First-principles data

Within GGA-PBEsol, Co6RhRu3 (space group P3m1) (remark: doubtful) is found to have a volume per atom of 11.7 Å³/atom.

Within PET-OMat-S (machine-learned potential), In3Co4Mn (space group R-3m) (+1.5% (0001) biaxial strain) is found to have a volume per atom of 14.7 Å³/atom.

Within optB86b-vdW, Mo5Ag3 (space group Cmm2) is found to have an electronic density of states near the Fermi level (within about 0.2 eV) of 0.730 states/eV per atom.

Within r2SCAN+SOC, MnTi7Ta4Hf4 (space group P-43m) (with the lattice vectors of Hf4Ta4MnRu7) is found to have an electronic density of states near the Fermi level (within about 0.4 eV) of 1.371 states/eV per atom.

Within vdW-DF-C09, H2MnO2 (space group C2/m) (-3% biaxial strain in the (001) plane) is found to have a calculated E_gap of 1.04 eV.

Within BEEF-vdW, Ca2IrO4 (space group I4/mmm) is found to have a lowest zone-center optical phonon frequency (negative if imaginary) of -124.3 1/cm.

Al3CuIr4 (space group Pmmm) was studied in r²SCAN, where its θ_D from the mean sound velocity equals 408.7 K.

Within TM, TaZrN2 (space group Pmma) is found to have a ΔH_f of -1.46 eV per atom.

Within GGA-PBEsol, Nb2RuAg3 (space group P63/mmc) is found to have a lowest zone-center optical phonon frequency (negative if imaginary) of -81.26 1/cm.

Within HSE, Mn6SiC2F6 (space group P-31m) is found to have a magnetic moment of 1.60 μB/atom.

CsCl-type RhIn (space group Pm-3m) (+3% biaxial strain in the (001) plane) was studied in PET-OMAD-S (machine-learned potential), where its ΔE vs. the undeformed cell equals 11.15 meV/atom and its mean in-plane stress (negative in compression) equals 4.431 GPa.

Within r2SCAN+D3(BJ), tetragonal CHN (remark: doubtful) is found to have a hole effective mass (harmonic mean over directions) of 2.611 mₑ.

Within r²SCAN, Ga2Al2CoFe2 (space group Fmmm) is found to have an electronic density of states near the Fermi level (within about 0.2 eV) of 0.369 states/eV per atom.

Ca3PBrCl2 (space group P4/mmm) was studied in revTPSS, where its calculated minimum vertical band gap equals 1.824 eV.

Al4Li3La2Mg (space group P-4m2) was studied in GGA-PBEsol, where its ΔH_f equals -0.14 eV per atom.

Within MACE-MPA-0 (machine-learned potential), BiLuBa2O6 (space group P4/mmm) (P4/mmm-ordered, unlike-pair fraction 67%) is found to have a volume per atom of 16.0 Å³/atom.

Sn3O4 (tritin tetraoxide) (space group P2_1/c) (+1.5% [001] uniaxial strain) was studied in B3LYP, where its calculated minimum vertical band gap equals 3.383 eV.

Within PET-MAD-S 1.6+D3(BJ) (machine-learned potential), C6Cl2N2S4 (space group P2_1/c) is found to have a volume per atom of 16.5 Å³/atom. Measurements on C6Cl2N2S4 (P21/c) find a volume of 16.90 Å³/atom (293 K, diffraction).

Within GGA-PBEsol, AgPt5 (space group P4/mmm) is found to have an electronic density of states near the Fermi level (within about 0.2 eV) of 1.424 states/eV per atom.

Al2Ga4N3AsP2 (space group R3) was studied in rMS-RPBEl, where its electronic density of states near the Fermi level (within about 0.4 eV) equals 0.073 states/eV per atom.

Within vdW-DF2, Rh2CoGe (space group I4/mmm) (on the lattice of Rh2CoPb) is found to have a magnetic moment of 0.57 μB/atom.

Within LDA, CAuClSe (space group Cmcm) (-1.5% (010) biaxial strain) is found to have an electron band mass of 0.96 mₑ.

AgIr2LiO6 (space group R3) was studied in MACE-MPA-0 (machine-learned potential), where its volume per atom equals 11.0 Å³/atom.

A15 elemental tantalum was studied in r²SCAN, where its electronic density of states near the Fermi level (within about 0.2 eV) equals 0.753 states/eV per atom.